Computed values

r2SCAN meta-GGA gives Co1 Ti2 (#139) a net magnetization of 0.19 Bohr magnetons per atom.

HSE06 hybrid DFT predicts that Ca5 Ge9 O24 Tl1 (#8) has an E$_{form}$ of -2.06 eV per atom.

r²SCAN+rVV10 gives Be2 Cd1 S5 Zn2 (#4) an average volume per atom of 18.1 Å³ per atom.

r2SCAN meta-GGA predicts that Ni4 Sn1 Zn3 (#59) has an E$_{form}$ of -0.19 eV per atom.

r2SCAN meta-GGA predicts that Al2 O1 Sc6 (#225) has a ρ$_{calc}$ of 3.28 g/cm3, an energy above the convex hull of competing phases of 40 meV atom⁻¹, an atomisation energy per atom of 4.76 eV per atom and a DOS at the Fermi level of 0.82 per eV per atom.

r2SCAN meta-GGA predicts that the Al3 La5 O18 Ti3 (111) surface (#12) has a specific surface energy of 1.37 J m-2.

r2SCAN meta-GGA gives Ac5 In1 Ni2 Pd2 (#63) an E$_{form}$ of -0.47 eV per atom.

r²SCAN+rVV10 predicts that C1 F6 O2 Te1 (#148) has a ρ$_{calc}$ of 3.26 g/cm3, an energy above the convex hull of competing phases of 15 meV atom⁻¹ and an atomisation energy per atom of 4.07 eV per atom.

r²SCAN+rVV10 gives Lu2 Pd1 (#139) a calculated bandgap of 0.00 eV.

G₀W₀@r²SCAN (with r²SCAN's spin-orbit coupling added) gives Ga1 Hf1 Se3 (#148) a calculated smallest direct gap from G0W0 with spin-orbit coupling of 1.52 eV and a calculated difference between the direct and fundamental band gaps (G0W0+SOC) of 0.25 eV.

r2SCAN meta-GGA predicts that B4 Pt2 Ti3 (#164) has a ρ$_{calc}$ of 9.70 g/cm3, an energy above the convex hull of competing phases of 129 meV atom⁻¹, an atomisation energy per atom of 6.50 eV per atom and a DOS at the Fermi level of 0.27 per eV per atom.

r²SCAN+rVV10 gives Fe1 In1 O6 Te1 (#150) a bulk modulus B$_0$ of 179 GPa.

r2SCAN meta-GGA gives Bi2 Ca2 O7 (#227) (remark: the magnetic order is undecided) a max. atomic moment of 0.11 μ_B, a magnetisation μ$_{0M}$ of 0.01 T and a Fermi-level spin polarization magnitude of 83 %.

HSE06 hybrid DFT predicts that Ge1 Li1 S1 Se1 (#2) has a calculated bandgap of 2.40 eV.

r²SCAN+rVV10 gives a P-for-S substitution in Ag1 B1 Cu1 Ga1 S4 (#82) a room-temperature spectral width of the acceptor emission of 0.20 eV.

HSE06 hybrid DFT predicts that Cu3 Sb4 Y3 (#220) has a calculated E$_g$^dir of 0.69 eV and a calculated E$_g$ (with SOC) of 0.50 eV.

r²SCAN+rVV10 gives B1 Co1 W1 (#62) an E$_{form}$ of -0.39 eV per atom.

r²SCAN+rVV10 predicts that Ge1 La4 S3 (#139) has an average volume per atom of 26.6 Å³ per atom.

r2SCAN meta-GGA gives Y2Sc2SnSiO (C2/m) a max. atomic moment of 0.20 μ_B, a magnetisation μ$_{0M}$ of 0.12 T, a Fermi-level spin polarization magnitude of 2 % and an energy by which FM order is favored over the best competing order of 5 meV per magnetic atom.

r2SCAN meta-GGA gives Al(IO3)3 (P63) a bulk modulus B$_0$ of 40 GPa.

r2SCAN meta-GGA predicts that Cu1 Ge1 Ti1 (#62) has a net magnetization of 0.00 Bohr magnetons per atom.

r2SCAN meta-GGA predicts that Sr3Al10Si2 (C2/m) has an average volume per atom of 21.6 Å³ per atom.

HSE06 hybrid DFT gives Ge1 O9 Si2 Sr3 (#15) a calculated bandgap of 5.96 eV.

r²SCAN+U gives F16 La15 Ni8 O24 Sr1 (#1) a bulk modulus B$_0$ of 103 GPa.

HSE06 hybrid DFT gives FeTh8Ru7Te8 (F-43m) a calculated bandgap of 0.40 eV.

r²SCAN+U gives β-CaCr$_2$O$_4$ an E$_{form}$ of -2.71 eV per atom. As measured, CaCr2O4 (Pnma) has a formation enthalpy of -1830 kJ/mol (298 K, thermochemical tables).

r²SCAN+rVV10 predicts that the As1 Cu2 Na1 S4 (213) surface (#121) (remark: may be polar) has a specific surface energy of 0.48 J m-2.

r2SCAN meta-GGA gives the (110) surface of Ta3Ga2Si4 (Fddd) a WF of 4.32 eV.

HSE06 hybrid DFT gives Al2 Ca2 S5 (#15) a calculated E$_g$^dir of 4.44 eV, a ρ$_{calc}$ of 2.37 g/cm3 and an energy above the convex hull of competing phases of 76 meV atom⁻¹.

r²SCAN+rVV10 gives Bi1 Cu1 Se2 (#164) an average volume per atom of 24.0 Å³ per atom.

r2SCAN meta-GGA gives ordered Cd$_{0.5}$Zn$_{0.5}$O (#156) an elastic shear modulus of 25 GPa and a modulus of elasticity of 70 GPa.

r²SCAN+rVV10 predicts that Al5 Cu1 S8 (#81) (treated as non-magnetic) has an average volume per atom of 20.1 Å³ per atom.